Calculated properties

At the PBE level, Ge-III (+1.2% uniaxial deformation along [110]) shows a volume of 21.7 Å³/atom. In experiments on unstrained Ge (P43212), the volume is 20.45 Å³/atom (diffraction).